DFT results

When Zn$_{2}$HfSnN$_{4}$ (Pc) is calculated with a fit to the RPA's screening (on r²SCAN's bands), the inverse screening length μ is 1.38 Å⁻¹.
When CuAgP$_{4}$ (P-1) (temperature: 600, bands: hse06, carriers: holes, doping: 19) is calculated with strained cells' levels (r²SCAN, without spin-orbit coupling), the valence-band deformation potential is 2.5 eV.
When FrPaO3 (Pm-3m) is calculated with r²SCAN, harmonic, the r2SCAN-calculated lowest optical vibrational frequency at Γ (minus sign for imaginary modes) is 99 cm⁻¹, the max. phonon frequency at q = 0 (r2SCAN, without NAC) is 287 cm⁻¹, the DFT (r2SCAN) frequency of the lowest-lying period-doubling lattice mode (imaginary taken as negative) is -97 cm⁻¹, the r²SCAN minimum phonon frequency (negative if imaginary, otherwise set to 0) is -97 cm⁻¹, the highest r2SCAN phonon frequency is 724 cm⁻¹ and the octahedral tilt mode frequency (r2SCAN, negative if imaginary) is 205 cm⁻¹.
When TaIr (Cmcm) is calculated with DFT-r2SCAN, the theoretical density is 18.88 g cm⁻³, the signed distance to the hull of all other phases (positive above) is -2 meV atom⁻¹, the cohesive energy is 8.19 eV atom⁻¹ and the electronic density of states at the Fermi level N(E$_{F}$) is 0.52 per eV per atom.
When CaTh$_{3}$P$_{4}$ (Pm-3m) is calculated with DFT-r2SCAN, the theoretical density is 7.08 g cm⁻³, the signed distance to the hull of all other phases (positive above) is -9 meV atom⁻¹, the cohesive energy is 5.89 eV atom⁻¹ and the electronic density of states at the Fermi level N(E$_{F}$) is 0.29 per eV per atom.
When indium disilicate (In$_{2}$Si$_{2}$O$_{7}$) (Pnma) is calculated with r²SCANh, the volume per atom is 11.6 A^3/atom. As measured, In2Si2O7 (C2/m) has a volume of 11.89 Å³/atom (300 K, diffraction).
When Cs$_{2}$Au$_{3}$Zn$_{3}$(0001) surface (R-3m) is calculated with DFT-r2SCAN, the surface energy γ is 0.31 J m⁻².
We ran PBEsol, at 300 K with vibrations on cadmium thioaluminate (CdAl$_{2}$S$_{4}$) (Imma) and found that its finite-temperature volume V at 300 K (DFT-PBEsol, vibrations included) is 23.71 A^3/atom. In the lab, CdAl2S4 (I-4) shows a volume of 22.82 Å³/atom (diffraction).
We ran DFT-r2SCAN on ordered Hf$_{0.5}$Ti$_{0.5}$O$_{2}$ (P2/c) (without spin polarization) and found that its theoretical density is 7.72 g cm⁻³. Experiment gives Hf0.5Ti0.5O2 (Pbcn) a density of 7.21 g/cm³.
When Ra4SnBi (I4mm) is calculated with DFT-r2SCAN, the shear elastic modulus is 13 GPa and the elastic modulus (E) is 32 GPa.
We ran r²SCAN+rVV10 on AlSiS (R-3m) (temperature: 300) and found that its lattice thermal conductivity along the c axis at 300 K (BTE, r2SCAN) is 3.27 W m⁻¹ K⁻¹.
We ran Boltzmann equation in the hybrid HSE06 on zinc selenide (ZnSe) (temperature: 300, grain: 20) and found that its average κ$_{L}$ at 300 K (HSE06, BTE) is 19.24 W m⁻¹ K⁻¹, its smallest eigenvalue of κ$_{lat}$ (HSE06, phonon BTE, T = 300 K) is 19.24 W m⁻¹ K⁻¹, its HSE06 Boltzmann-transport lattice thermal conductivity anisotropy (highest/lowest direction) at 300 K is 1.00, its mean ratio of phonon linewidth to phonon frequency at 300 K from the Boltzmann equation with HSE06 force constants is 0.92 %, its fractional contribution of the wave-like channel to κ$_{ph}$ at T = 300 K (BTE, HSE06 force constants) is 0.90 % and its orientation-averaged phonon thermal conductivity at 300 K for a crystallite size of 20 nm, calculated with the HSE06 hybrid functional is 4.3 W m⁻¹ K⁻¹. When ZnSe (F-43m) is measured, the thermal conductivity is 0.19 W/(cm K) (300 K, lattice part).
When Li$_{2}$Mg$_{4}$InGa$_{3}$Al$_{2}$Te$_{10}$ (P2) (gap: HSE06, wavelength: 589, thickness: 500) is calculated with an independent-particle absorption spectrum (r²SCAN+rVV10, shifted to HSE06's gap), the calculated energy of the absorption threshold above the fundamental gap is 0.53 eV, the refractive index at a wavelength of 589 nm is 2.90 and the birefringence Δn at 589 nm is 0.052.
When Hf$_{2}$BeB$_{3}$ (Pmm2) is calculated with DFT-r2SCAN, the theoretical density is 10.49 g cm⁻³, the signed distance to the hull of all other phases (positive above) is 12 meV atom⁻¹, the cohesive energy is 6.73 eV atom⁻¹ and the electronic density of states at the Fermi level N(E$_{F}$) is 0.22 per eV per atom.
We ran a learned potential, harmonic, on a structure that the potential relaxed and DFT didn't on B$_{4}$CN$_{2}$ (R-3m) and found that its lowest zone-center optical phonon frequency (MLIP, imaginary shown as negative) is 177 cm⁻¹, its maximum phonon frequency at Γ from a machine-learned interatomic potential (no NAC) is 1314 cm⁻¹, its minimum phonon frequency over cell-doubling q-points with a machine-learned interatomic potential (negative values denote imaginary frequencies) is -431 cm⁻¹, its MLIP minimum phonon frequency ω$_{min}$ (negative if imaginary, otherwise 0) is -469 cm⁻¹ and its maximum phonon frequency (machine-learning potential) is 1314 cm⁻¹.
When Sc$_{5}$HfTi$_{2}$N$_{8}$ (P2/m) is calculated with DFT-r2SCAN, the energy width ΔE of the transparent range above the lowest plasmon resonance is 0.56 eV, the photon-energy span of the hyperbolic band is 0.00 eV, the chroma is 40, the color coordinate L* is 41, the a* is 37 and the b* (yellowness/blueness) is -15.
We ran DFT-r2SCAN on Ac$_{2}$Rh$_{3}$PdGe$_{4}$ (P-4m2) and found that its formation energy from the elements is -0.86 eV atom⁻¹.
When the (021) surface of α-PbO2-type GeO2 (Pbcn) is calculated with DFT-PBEsol, the surface energy γ is 1.20 J m⁻².
When BaN2 (Pbcn) is calculated with DFT-r2SCAN, the highest magnetic moment on any atom is 0.24 Bohr magnetons, the magnetisation μ$_{0M}$ is 0.00 T, the unsigned degree of spin polarisation at E$_{F}$ is 0.00 % and the energy by which FM order is favored over the best competing order is -26 meV per magnetic atom.
We ran rev-vdW-DF2 on Dy2Ge6O2Se7 (P-3m1) and found that its formation energy from the elements is -1.11 eV atom⁻¹.
We ran an independent-particle absorption spectrum (r²SCAN+U, shifted to HSE06's gap) on TiVO$_{3}$ (R-3) (gap: HSE06, wavelength: 589, thickness: 30) and found that its calculated energy of the absorption threshold above the fundamental gap is 0.26 eV, its refractive index at a wavelength of 589 nm is 4.31 and its birefringence Δn at 589 nm is 1.222.
We ran Eliashberg theory (on r²SCAN's linear response, with PBEsol's spin-orbit correction) on HfNb$_{3}$C$_{3}$N (P4/mmm) (spin-orbit: if heavy) and found that its T$_{c}$ (iso. Eliashberg, r2SCAN, incl. any SOC correction) is 20.7 K, its anisotropic Eliashberg Tc with the r2SCAN functional (incl. SOC correction, if any) is 22.3 K, its electron-phonon coupling constant λ is 1.21, its ω$_{log}$ is 22.9 meV, its Sommerfeld constant from r2SCAN with any spin-orbit coupling correction included is 15.65 mJ/(mol K²) and its r2SCAN London penetration depth λ$_{L}$ in the clean limit, including any SOC correction is 45 nm.
We ran DFT-PBEsol on WCoPt (Imm2) and found that its shear elastic modulus is 136 GPa and its elastic modulus (E) is 357 GPa.
When ordered Hf$_{0.75}$Zr$_{0.25}$C (R-3m) is calculated with DFT-r2SCAN, the root-mean-square Fermi speed ⟨v_F²⟩^(1/2) is 7.28 10⁵ m/s, the ω$_{p}$ (E ∥ a) is 3.59 eV, the ω$_{p}$,b is 3.59 eV and the plasma frequency ω$_{p}$ along c is 3.64 eV.
We ran r²SCANh on RhVO4 (P21) and found that its magnetization M is 0.00 μ_B/atom.
When LaOS (Cmce) is calculated with perturbation theory (r²SCAN), the high-frequency dielectric constant used as input to AMSET is 5.3.
When Ag$_{4}$Ni$_{3}$O$_{8}$ (C2/m) is calculated with r²SCAN+U+rVV10, the magnetization M is 0.00 μ_B/atom.
When C15 LuCo$_{2}$(100) surface is calculated with DFT-r2SCAN, the WF is 3.35 eV.
When CdIn$_{2}$SnP$_{4}$ (I-4) is calculated with DFT-r2SCAN, the r2SCAN high-frequency relative permittivity is 10.35.
When La$_{3}$Ni$_{2}$TaO$_{9}$ (P2$_{1}$/c) is calculated with r²SCAN+U, the formation energy from the elements is -3.07 eV atom⁻¹.
When Bi$_{2}$Ti$_{3}$O$_{9}$ (Cc) is calculated with r²SCANh, the volume per atom is 12.6 A^3/atom.
When Ba2LaTaO6 (P21/c) is calculated with DFT-HSE06, the volume per atom is 16.1 A^3/atom.